{"compound": "AlGaNAs", "space_group": "P3m1", "system": "neutral point defect V_Al (next to 1 N), supercell size: 32 atoms", "method": "rev-vdW-DF2", "density of states within about 0.4 eV of the Fermi level [states/eV per atom]": 0.132}
{"compound": "Ni8CO", "space_group": "P4/mmm", "system": "neutral point defect B_i, supercell size: 40 atoms", "method": "GGA-PBEsol", "net spin moment of the cell [μB]": 7.555, "largest spin moment on one atom [μB]": 0.640}
{"compound": "Si2TeS3", "space_group": "C2", "method": "SevenNet-l3i5 (machine-learned potential)", "formation energy [eV/atom]": -0.47}
{"compound": "Mo4S4SeTe3", "space_group": "Pm", "system": "neutral Te vacancy (site 3 of 3), 24-atom cell", "method": "r2SCAN+D3(BJ)", "mean outward shift of the defect site's first shell of neighbours [Å]": -0.067, "largest shift of a host atom [Å]": 0.071}
{"compound": "zinc-blende CdSe (110) surface", "system": "8.6 Å slab", "method": "PBEsol+D3(BJ)", "electron affinity [eV]": 4.35, "observed": "CdSe (hexagonal, P63mc): electron affinity = 4.95 eV"}
{"compound": "ZrSe2", "space_group": "P-3m1", "system": "point defect Sb_Se, +0.75% (0001) epitaxial strain, dopant fraction 1/18", "method": "GGA-PBE", "remark": "doubtful", "net spin moment of the cell [μB]": 0.171, "largest spin moment on one atom [μB]": 0.029}
{"compound": "NbW3Te8", "space_group": "Pm", "system": "neutral Te vacancy (site 3 of 8), 24-atom cell", "method": "optB88-vdW", "density of states within about 0.4 eV of the Fermi level [states/eV per atom]": 0.420}
{"compound": "wurtzite Si0.5Ge0.5 (11-20) surface", "space_group": "P6_3mc", "system": "H-capped slab of thickness 11.9 Å", "method": "HSE06@PBE", "calculated smallest direct gap [eV]": 2.049}
{"compound": "ordered Sc0.5Al0.5N (11-20) surface", "space_group": "P3m1", "system": "5.0 Å slab", "method": "revPBE", "remark": "doubtful: it includes the strain energy of another functional's geometry", "surface energy [J/m2]": 1.40}
{"compound": "rock-salt YSb (110) surface", "system": "13.0 Å slab", "method": "rev-vdW-DF2", "work function [eV]": 4.18}
{"compound": "InScGa2Al2N6", "space_group": "Cm", "method": "GGA-PBE", "energy of mixing from InGa3Al2N6 and InSc3Al2N6 in the Cm structure [meV/atom]": 11.46}
{"compound": "rock-salt CaSe (110) surface", "space_group": "Fm-3m", "system": "8.3 Å slab", "method": "MS2", "electron affinity [eV]": 2.10, "observed": "CaSe (Fm-3m): electron affinity = 2.32 eV (temperature dependence of conductivity and thermionic emission)"}
{"compound": "α-Co2Si", "system": "neutral point defect Co_Si, supercell size: 24 atoms", "method": "GGA-PBE", "mean outward shift of the defect site's first shell of neighbours [Å]": 0.008, "largest shift of a host atom [Å]": 0.055}
{"compound": "GeSSe", "space_group": "P-3m1", "system": "neutral point defect V_S, pure-element reservoirs, 54-atom supercell", "method": "vdW-DF-cx", "remark": "doubtful: it includes the strain energy of another functional's geometry", "formation energy [eV]": 1.51}
{"compound": "PbSiGe2", "space_group": "P3m1", "system": "(11-20) surface, 6.3 Å film", "method": "GGA-PBE", "work function [eV]": 4.29}
{"compound": "zinc-blende CuCl (110) surface", "system": "7.5 Å slab", "method": "r2SCAN+D3(BJ)", "ionization energy [eV]": 5.41}
{"compound": "ordered GaP0.25As0.75", "space_group": "R3m", "system": "neutral point defect Ga_i, supercell size: 32 atoms", "method": "GGA-PBEsol", "calculated widest gap near the Fermi level [eV]": 0.365, "calculated gap between filled and empty levels [eV]": 0.000, "observed": "GaP0.25As0.75 (alloy, F-43m): band gap = 1.72 eV (film, photoluminescence)"}
{"compound": "Ge2SiH", "system": "2D sheet, F substituted for the outermost H atoms", "method": "GGA-PBEsol", "electron affinity [eV]": 6.32}
{"compound": "Mo3S4Se2", "system": "neutral point defect V_Mo (next to 3 S and 3 Se) in a sheet, supercell size: 27 atoms", "method": "DFT-LDA", "ionization energy [eV]": 5.35}
{"compound": "rutile VO2 (100) surface", "system": "9.1 Å slab", "method": "r²SCAN", "remark": "doubtful: it includes the strain energy of another functional's geometry", "surface energy [J/m2]": 0.78}
{"compound": "CdTe", "system": "neutral point defect V_Te, supercell size: 32 atoms", "method": "WC", "calculated widest gap near the Fermi level [eV]": 1.060, "calculated gap between filled and empty levels [eV]": 1.060, "observed": "undoped CdTe (F-43m): band gap = 1.56 eV (bulk)"}
{"compound": "SrAg2Ge2", "space_group": "I4/mmm", "system": "Ba substituting for Sr, 1 in 5", "method": "GGA-PBEsol", "density of states within about 0.4 eV of the Fermi level [states/eV per atom]": 0.326}
{"compound": "SnTiSe4", "space_group": "Pmn2_1", "system": "2D sheet, 2 ML", "method": "rVV10", "density of states within about 0.2 eV of the Fermi level [states/eV per atom]": 0.255}
{"compound": "TiPBr", "space_group": "P3m1", "system": "2D sheet, 5 ML", "method": "PET-OMat-S+D3(BJ) (machine-learned potential)", "cleavage energy [J/m2]": 0.51}
{"compound": "cubic TiC", "system": "point defect W_Ti, 1 in every 16 substituted", "method": "r²SCAN", "substitution energy [eV]": 1.15}
{"compound": "Ge2BiSb3Te8", "space_group": "P1", "system": "point defect Sn_Ge (site 2 of 2), 1 in every 4 substituted", "method": "r²SCAN", "calculated gap between filled and empty levels [eV]": 0.000}
{"compound": "CoPtO2", "space_group": "R-3m", "system": "point defect N_O, 25% N substitution", "method": "RPBE", "remark": "doubtful", "density of states within about 0.4 eV of the Fermi level [states/eV per atom]": 0.562, "spin polarisation near the Fermi level [%]": -33.71}
{"compound": "MoCoSi", "space_group": "F-43m", "system": "(110) surface, 7.8 Å film", "method": "RPBE", "remark": "doubtful: the gap is so narrow that the bands may be crossed or inverted", "calculated band gap [eV]": 0.03}
{"compound": "Pd4Se (001) surface", "space_group": "P-42_1c", "system": "5.6 Å slab", "method": "GGA-PBEsol", "surface energy [J/m2]": 1.28}
{"compound": "NiCoGeSi", "space_group": "P2_1", "method": "GGA-PBEsol", "lattice constant a [Å]": 4.513, "lattice constant b [Å]": 4.498, "lattice constant c [Å]": 4.525, "density [g/cm³]": 7.894, "mean distance to the nearest neighbour [Å]": 2.347, "β of the conventional cell [°]": 90.44}
{"compound": "HfZrGeTiO8", "space_group": "I-4", "method": "DFT-LDA", "volume [Å³/atom]": 10.0}
{"compound": "ordered Bi2S1.5Te1.5", "system": "2D sheet", "method": "r²SCAN", "ionization energy [eV]": 5.96}